formula  symmetry  case  theory  remark  result  expt.
BPS3O  P1  -  MACE-MPA-0 (machine-learned potential)  -  bulk modulus 41 GPa  -
B4 magnesium oxide  -  -  SevenNet-l3i5 (machine-learned potential)  -  volume 12.2 A^3/atom  MgO (Fm-3m): volume 9.33 Å³/atom (298 K, diffraction)
2H-molybdenum ditelluride  -  neutral H_i center, 24-atom cell, Te-rich  DFT (LDA)  doubtful: it includes the strain energy of another functional's geometry  ΔEf 0.29 eV  -
germanium  -  (111) face, 9.9 Å film, hydrogen-capped  DFT (r2SCAN)  doubtful: it includes the strain energy of another functional's geometry  surface energy γ relative to the bulk crystal and gas-phase H2 0.313 J/m^2  -